{"compound": "FeMnAs", "space_group": "P42/nmc", "system": "on the lattice of LiMnAs", "method": "BLYP", "calculated bandgap [eV]": 0.00}
{"compound": "FeAs", "space_group": "P6_3/mmc", "system": "started as P63/mmc", "method": "WC", "calculated bandgap [eV]": 0.00, "experiment": "FeAs (Pnma): band gap = 0 eV (metallic, no gap)"}